Simulation summary

Calculations on K2AgAuSe2 in P-6m2 with r²SCAN yield an elastic modulus C44 of 13.82 GPa, a ν_H of 0.293, a v_L (polycrystal) of 3.205 km s⁻¹, a shear sound speed (polycrystalline) of 1.734 km s⁻¹ and a Debye temperature from elastic constants of 191.4 K.
With GGA-PBEsol, we obtain for orthorhombic Cu3Ge (biaxial ε_∥ = -1%, (001) plane) a V/N of 12.1 Å³ per atom.
Calculations on CO2 in P4_2/mnm, #136 (under 8 GPa) with PBEsol+D3(BJ) yield a calculated minimum direct energy gap of 7.145 eV.
With SG4, we obtain for Mo6W in C2/m, #12 (biaxial ε_∥ = +1.6%, (001) plane) an electronic density of states near the Fermi level (within about 0.2 eV) of 0.629 states/eV per atom.
With PET-MAD-S 1.6+D3(BJ) (machine-learned potential), we obtain for C7H3F2P in P2_1/m, #11 (remark: without LO-TO splitting) a maximum zone-center phonon frequency (no LO-TO splitting) of 3236 cm-1.
Calculations on PdPtSi in Amm2, #38 (-1.5% uniaxial strain parallel to [100]) with r²SCAN yield an a-axis lattice constant of 3.506 angstrom, a b-axis lattice constant of 11.23 angstrom, a c of 6.533 angstrom, a crystallographic density D_x of 12.76 g/cm3, a mean nearest-neighbour distance of 2.452 angstrom and a shortest center-to-vertex distance in the Pt coordination polyhedron of 2.398 angstrom.
With DD-r2SCANH, we obtain for ScSbSe3 in P21/m (+0.8% biaxial strain in the (001) plane) a calculated minimum direct energy gap of 1.619 eV.
Calculations on AgCa2LiCl6 in R3, #146 (under 2 GPa) with LAK yield an optical absorption threshold at 10 per micron of 5.830 eV, a reflectivity at 589 nm of 8.012 %, a refractive index at a wavelength of 589 nm of 1.790, an extinction coefficient at 589 nm of 0.000, a refractive index at a wavelength of 193 nm of 2.173 and an extinction coefficient at 193 nm of 0.360.
With GGA-PBEsol, we obtain for Ga2SiSe in Aem2 a Voigt–Reuss–Hill shear modulus of 32.34 GPa, a VRH-averaged elastic modulus E of 82.66 GPa, an ω_max(Γ) of the simulation cell of 413.8 cm-1, a ΔE vs. I-42d order of 21.99 meV per atom, a ν_H of 0.278 and a v_L (polycrystal) of 4.901 km s⁻¹.
With r²SCAN, we obtain for TiTaRe3 in Fmm2 (-2.4% biaxial strain in the (001) plane) an a-axis lattice constant of 3.050 angstrom, a b-axis lattice constant of 4.411 angstrom, a c of 22.36 angstrom, a crystallographic density D_x of 17.38 g/cm3, a mean nearest-neighbour distance of 2.673 angstrom and a shortest center-to-vertex distance in the Ta coordination polyhedron of 2.682 angstrom.
With HSE, we obtain for YSc2Al2N5 in C2/m (-1% biaxial strain in the (001) plane) a calculated band gap E_g of 1.81 eV.
With r2SCAN+D3(BJ), we obtain for C28H14Cl2N4 in P-1, #2 (biaxial ε_∥ = +2.25%, (001) plane) a V/N of 10.9 Å³ per atom. Experimentally, unstrained C28H14Cl2N4 (P-1) has a volume of 11.19 Å³/atom (274 K, diffraction).
With r2SCAN+rVV10, we obtain for PbS2O8 in C2/m a calculated minimum direct energy gap of 1.453 eV.
With r²SCAN, we obtain for ordered ZnGa0.5Al0.5 in C2/m, #12 (biaxial ε_∥ = -2.4%, (001) plane) a maximum first-shell Al–neighbour separation r_max of 2.864 angstrom and a (001) out-of-plane strain of 1.672 %.
With GGA-PBEsol, we obtain for ordered Hf0.5Ti0.5GeO4 in I-4, #82 (biaxial ε_∥ = +1.6%, (001) plane) a median energy of optical transitions of 6.909 eV, an energy relative to the unstrained structure of 7.273 meV per atom and an average in-plane stress (tensile positive) of 7.630 GPa.
With PET-OMat-S (machine-learned potential), we obtain for Zn8In in I4/mmm a lowest q = 0 optical phonon frequency ν_opt (minus sign if imaginary) of 35.51 cm-1.